First-principles data

Ni$_2$Mn$_3$O$_8$ (space group C2/m), substitutional Fe impurity at the Ni site, 1 in 8 | DFT (r2SCAN) | a 9.330 angstrom | lattice parameter b 5.666 angstrom | lattice parameter c 4.857 angstrom | average distance from the dopant site to its 5 nearest neighbors 2.001 angstrom | volume change per atom 0.608 %
Mg$_2$CuGaS$_4$ (space group I$\bar{4}$2m), substitutional Ag impurity at the Cu site, 1 in 5 | DFT (r2SCAN) | a 5.534 angstrom | lattice parameter c 10.91 angstrom | average distance from the dopant site to its 4 nearest neighbors 2.548 angstrom | volume change per atom 1.447 %
TaNb$_2$WCo$_8$ (space group P3m1), substitutional vanadium impurity at the Nb site (next to 12 Co, 1 Nb and 3 W), 1 in 6 | DFT (r2SCAN) | a 4.682 angstrom | lattice parameter c 7.653 angstrom | average distance from the dopant site to its 16 nearest neighbors 2.736 angstrom | volume change per atom -0.845 %
SrPtTeO$_6$ (space group P312) | hybrid DFT (HSE06) | a 5.210 angstrom | lattice parameter c 5.414 angstrom
MgHg$_2$ZnTe$_4$ (space group Cm) | DFT (r2SCAN) | a 7.848 angstrom | lattice parameter b 4.543 angstrom | lattice parameter c 14.96 angstrom | theoretical density 6.233 g cm⁻³ | nearest-neighbor distance averaged over all atoms 2.762 angstrom | mean interatomic distance between magnesium and its 4 nearest neighbouring atoms 2.786 angstrom
SrYSb (space group I4/mmm) | DFT (r2SCAN) | a 4.834 angstrom | lattice parameter c 17.25 angstrom | theoretical density 4.916 g cm⁻³ | nearest-neighbor distance averaged over all atoms 3.316 angstrom | shortest interatomic distance d$_{min}$ 3.258 angstrom
Ti$_4$GaC$_2$S (space group P$\bar{6}$m2) | DFT (r2SCAN) | a 3.136 angstrom | lattice parameter c 12.27 angstrom
In2PAs (space group Pmn21), Zn substituting for In (next to 4 As), 1 in 16 | DFT (r2SCAN) | a 4.228 angstrom | lattice parameter b 16.99 angstrom | lattice parameter c 5.937 angstrom | average distance from the dopant site to its 4 nearest neighbors 2.462 angstrom | volume change per atom -1.592 %
Fe$_7$Ga (space group I4/mmm) | DFT (r2SCAN) | a 4.065 angstrom | lattice parameter c 11.51 angstrom
Li$_2$NiO$_3$ (space group C2/m) | hybrid DFT (HSE06) | a 4.820 angstrom | lattice parameter b 8.340 angstrom | lattice parameter c 4.945 angstrom [experimental value: a = 4.91, b = 8.464, c = 4.978 Å (powder, joint synchrotron X-ray and neutron Rietveld refinement, on the paper's own axes)]
CoCu (space group P3m1), Ni substituting for Cu (site 4 of 4), 6.25% Ni | DFT (r2SCAN) | a 2.492 angstrom | lattice parameter c 16.43 angstrom | average distance from the dopant site to its 12 nearest neighbors 2.503 angstrom | volume change per atom -0.544 %
Mg$_3$Rh$_3$Ge (space group R$\bar{3}$m), substitutional In impurity at the Mg site, 1 in 12 | DFT (r2SCAN) | a 8.488 angstrom | lattice parameter c 5.424 angstrom | average distance from the dopant site to its 12 nearest neighbors 2.871 angstrom | volume change per atom 0.953 %